How well do first-principles methods describe K2Li14Zr3O14 (Immm)?

### Volume
| source | value | notes |
|---|---|---|
| r²SCAN | 10.64 Å³/atom | calculated |
| lab | 10.60 Å³/atom | diffraction |